Simulation summary

When Rb2CaCl2I2 in I4/mmm (-1% biaxial strain in the (001) plane) is calculated with PET-MAD-S 1.6 (machine-learned potential), the volume is 37.8 Å³ per atom. Experiment gives BaPbO3 (C2/m) a volume of 15.47 Å³/atom (diffraction). When BaPbO3 in R-3 is calculated with r²SCAN, the volume is 17.5 Å³ per atom. We ran SevenNet-l3i5 (machine-learned potential) on ordered In0.5Ga0.25Al0.25As in R3m and found that its volume is 26.7 Å³ per atom. When Rb2AlF6 in P-3m1 is calculated with r²SCAN, the volume is 15.3 Å³ per atom. We ran r2SCAN+rVV10 on NiPd2Pt3Sb6 in R-3 and found that its volume is 20.0 Å³ per atom. We ran rigid-ion Morse (force field) on ordered Mg0.5Zn0.5O in P-6m2 (+1% biaxial strain in the (10-10) plane) and found that its volume is 11.1 Å³ per atom. We ran PET-OMat-S (machine-learned potential) on BaAl2S4 in I422 and found that its volume is 26.4 Å³ per atom. We ran PBEsol on NbVMo in P3m1 and found that its volume is 15.2 Å³ per atom. We ran r²SCAN on ZrSiSb2 in Amm2 and found that its volume is 22.3 Å³ per atom. We ran PBEsol on Sn3SiO8 in Cmmm and found that its volume is 11.0 Å³ per atom. When Sn4S5 in I4/m is calculated with HSE06, the volume is 24.4 Å³ per atom. We ran r²SCAN on MoCu4Al in Cmmm and found that its volume is 12.7 Å³ per atom. When Ti3WCN in Imm2 is calculated with MACE-MPA-0 (machine-learned potential), the volume is 12.7 Å³ per atom. When GaB4P4Sb in I-4 is calculated with r²SCAN, the volume is 14.3 Å³ per atom. When Mo2PtNi in I4/mmm is calculated with r²SCAN, the volume is 14.1 Å³ per atom. When ordered BaSi0.75Ge0.25O3 in P1 is calculated with MACE-MPA-0 (machine-learned potential), the volume is 17.1 Å³ per atom. When Nb5Mo in Cmmm is calculated with OFR2, the volume is 17.2 Å³ per atom. When Ti2V2C3N in Cmmm is calculated with PBEsol, the volume is 9.2 Å³ per atom. We ran SevenNet-0 (machine-learned potential) on Co4N in Pm-3m (+3% biaxial strain in the (111) plane) and found that its volume is 10.6 Å³ per atom. We ran optB88-vdW on Cs3Nb2BiO9 in P-3m1 and found that its volume is 16.0 Å³ per atom. We ran BEEF-vdW on ordered BaSr0.5Ca3.5Zn in I4mm and found that its volume is 41.1 Å³ per atom. When Mn2Al in I4/mcm is calculated with PET-OMat-S (machine-learned potential) (remark: not the ground state), the volume is 13.0 Å³ per atom. We ran HSE06 on LiNbFeSn in F-43m and found that its volume is 14.0 Å³ per atom. We ran r²SCAN on VCuAl2 in P4/mmm and found that its volume is 13.4 Å³ per atom. When TaCuGa2 in P4/mmm is calculated with HSE06, the volume is 14.7 Å³ per atom. When cubic CaZrF6 is calculated with LDA, the volume is 18.5 Å³ per atom. When Y2CuZnAs2O2 in P-4m2 (+1.6% biaxial strain in the (110) plane) is calculated with LDA, the volume is 16.2 Å³ per atom. When BaMg2O3 in Immm (at 8 GPa) is calculated with PBEsol, the volume is 12.3 Å³ per atom. When FrBrCl in C2/m is calculated with HSE06, the volume is 46.2 Å³ per atom. In experiments on ZrSiO4 (I41/a), the volume is 10.09 Å³/atom (diffraction). When reidite (ZrSiO4) in I4_1/a is calculated with PET-OMAD-S (machine-learned potential), the volume is 9.8 Å³ per atom. When Sc2CS in I-42d is calculated with r²SCAN, the volume is 17.7 Å³ per atom. We ran MACE-MPA-0 (machine-learned potential) on Zr3C in C2/m and found that its volume is 19.0 Å³ per atom.